Calculated properties

crystal & symmetry & case & theory & remark & result & experimental value \\
\hline
antifluorite dilithium oxide & - & +1.5% uniaxial strain along [001] & HSE06 hybrid DFT & without LO-TO splitting & highest Γ-point phonon frequency 543 cm-1 & unstrained Li2O (antifluorite, Fm-3m): highest zone-centre phonon = 520 cm⁻¹ (powder, Raman spectroscopy) \\
MgLa2O4 & Cmce & - & r2SCAN meta-GGA & - & volume per atom 13.7 Å³/atom & - \\
HfTiNbSn intermetallic & P4mm & - & r2SCAN meta-GGA & - & volume per atom 19.5 Å³/atom & - \\
indium gallium aluminum phosphide In2GaAlP4 & P-4m2 & - & PET-OMAD-S (machine-learned potential) & - & volume per atom 22.7 Å³/atom & - \\